First-principles data

DFT-HSE06 gives Ag3PS4 (Pmn2_1) (+1% biaxial strain in the (001) plane) an a of 7.829 angstrom, a b lattice parameter of 6.951 angstrom, a c-axis length of 6.537 angstrom, a ρ of 4.508 g cm⁻³, a mean nearest-neighbour (NN) spacing of 2.244 angstrom and a shortest P–neighbor distance in the first coordination shell of 2.048 angstrom. In the lab, Ag3PS4 (Pmn21) shows a = 7.647, b = 6.858, c = 6.506 Å (diffraction, on the paper's own axes).
r2SCAN+D3(BJ) gives MgAl2F8 (C2/m) (remark: doubtful) an average volume per atom of 14 Å³ per atom.
DFT-PBEsol predicts that Li3NbO4 (I4/mmm) (at 4.5 GPa) has an average volume per atom of 9 Å³ per atom. When Li3NbO4 (C2/m) at ambient pressure is measured, the volume is 9.39 Å³/atom (20 K, diffraction).
MACE-MPA-0 (machine-learned potential) predicts that TaNbCo4Al6 (I4/mmm) has a bulk elastic modulus of 188 GPa.
PET-OMAD-S (machine-learned potential) predicts that Ta4AlW5 (P4/mmm) has an average volume per atom of 16 Å³ per atom.
DFT-r2SCAN gives Li2Mg2SbBi (P4mm) a mh* (harmonic average over directions) of 0.314 m0.
DFT-PBEsol gives Cd2Zn3Se3Te2 (R3m) (+1% biaxial strain in the (11-20) plane, other dimensions held) an energy difference ΔE with respect to the unstrained lattice of 1.991 meV per atom and a mean in-plane normal stress in the tension-positive convention of 1.169 GPa.
DFT-PBEsol gives Y2Rh6BC (Fm-3m) a ΔHf of -0.7 eV/atom.